{"compound": "AgBiTe", "space_group": "C2/c, No. 15", "method": "DFT-PBEsol", "bulk modulus K [GPa]": 34}
{"compound": "CaBi2TiO6", "space_group": "R3, No. 146", "method": "SevenNet-0 (machine-learned potential)", "bulk modulus K [GPa]": 73}
{"compound": "Ti2MnFeIr2Al2", "space_group": "P-4m2, No. 115", "method": "r²SCAN+rVV10", "remark": "doubtful", "bulk modulus K [GPa]": 169}
{"compound": "Mn5P3", "space_group": "I4/mcm, No. 140", "method": "DFT-PBEsol", "bulk modulus K [GPa]": 147}
{"compound": "Zr3Ni4Ge2Si2", "space_group": "Immm, No. 71", "method": "PET-OMat-S (machine-learned potential)", "bulk modulus K [GPa]": 154}
{"compound": "Zn2Ga2S2Se3", "space_group": "P-3m1, No. 164", "method": "rev-vdW-DF2", "bulk modulus K [GPa]": 42}
{"compound": "ReWS3Se", "space_group": "P3m1", "method": "rVV10", "bulk modulus K [GPa]": 49}
{"compound": "RbAu2As", "space_group": "Cmcm, No. 63", "method": "PET-MAD-S 1.6+D3(BJ) (machine-learned potential)", "bulk modulus K [GPa]": 26}
{"compound": "VZn5Ag2", "space_group": "I4/mmm", "method": "PET-OMat-S (machine-learned potential)", "bulk modulus K [GPa]": 93}
{"compound": "epsilon-indium monoselenide", "experiment": "InSe (3-layer polytype, R3m): bulk modulus = 35 GPa (ultrasonic measurement)", "method": "vdW-DF3-opt2", "bulk modulus K [GPa]": 27}
{"compound": "HfAu4Cd", "space_group": "C2/m, No. 12", "method": "DFT (r2SCAN)", "bulk modulus K [GPa]": 133}
{"compound": "cobalt monosilicide", "space_group": "C2/m, No. 12", "experiment": "CoSi (P213): bulk modulus = 207 GPa", "method": "PET-OMAD-S (machine-learned potential)", "bulk modulus K [GPa]": 205}
{"compound": "Ti2Re2S7Te", "space_group": "Pm", "method": "r²SCAN+D3(BJ)", "bulk modulus K [GPa]": 51}
{"compound": "Cs2BaCdAs2", "space_group": "C2, No. 5", "method": "SevenNet-0 (machine-learned potential)", "bulk modulus K [GPa]": 13}
{"compound": "Pt2Cu3", "space_group": "I4/mmm, No. 139", "method": "hybrid DFT (HSE06)", "bulk modulus K [GPa]": 175}
{"compound": "Hf3Nb2O10", "space_group": "R-3m", "method": "PET-OMat-S (machine-learned potential)", "bulk modulus K [GPa]": 245}
{"compound": "D022-MgAl3", "space_group": "I4/mmm", "method": "PET-OMat-S (machine-learned potential)", "bulk modulus K [GPa]": 62}
{"compound": "Pt2Pd3Ni3", "space_group": "Pmmm, No. 47", "method": "EAM (force field)", "bulk modulus K [GPa]": 208}
{"compound": "Mg7Sn", "space_group": "P-6m2", "method": "DFT (r2SCAN)", "bulk modulus K [GPa]": 43}
{"compound": "Y2Pb", "space_group": "P4/nmm, No. 129", "method": "PET-MAD-S 1.6 (machine-learned potential)", "bulk modulus K [GPa]": 58}
{"compound": "MnRhAgSn", "space_group": "F-43m, No. 216", "method": "DFT-PBEsol", "bulk modulus K [GPa]": 146}
{"compound": "MgHf4N5", "space_group": "Immm, No. 71", "system": "on the lattice of MgTi4N5", "method": "PET-MAD-S 1.6 (machine-learned potential)", "bulk modulus K [GPa]": 445}
{"compound": "Sb2SSe2", "space_group": "P-3m1, No. 164", "method": "DFT (LDA)", "bulk modulus K [GPa]": 48}
{"compound": "Mg6SSeTe4", "space_group": "P3m1, No. 156", "method": "MACE-MPA-0 (machine-learned potential)", "bulk modulus K [GPa]": 41}
{"compound": "Nb3Ru4Al", "space_group": "R-3m, No. 166", "method": "PET-MAD-S 1.6 (machine-learned potential)", "bulk modulus K [GPa]": 193}
{"compound": "SrAgSn", "space_group": "P-62m, No. 189", "method": "PET-MAD-S 1.6 (machine-learned potential)", "bulk modulus K [GPa]": 43}
{"compound": "MnPdN2", "space_group": "I-42d, No. 122", "method": "PET-OMat-S (machine-learned potential)", "bulk modulus K [GPa]": 198}
{"compound": "Ta4Fe2NiPtSn4", "space_group": "I-4, No. 82", "method": "hybrid DFT (HSE06)", "bulk modulus K [GPa]": 183}
{"compound": "Sc3PtAu2", "space_group": "P4/mmm, No. 123", "method": "hybrid DFT (HSE06)", "bulk modulus K [GPa]": 123}
{"compound": "CdHg3STe3", "space_group": "Pmm2", "method": "DFT-PBEsol", "bulk modulus K [GPa]": 45}
{"compound": "YTaN2O", "space_group": "P4mm, No. 99", "system": "at 10 GPa", "method": "HSE12s+SOC", "bulk modulus K [GPa]": 209}
{"compound": "Ni2AuAgPb4", "space_group": "P2/m, No. 10", "system": "on the lattice of Ni2AuAgSn4", "method": "PET-OMat-S (machine-learned potential)", "bulk modulus K [GPa]": 113}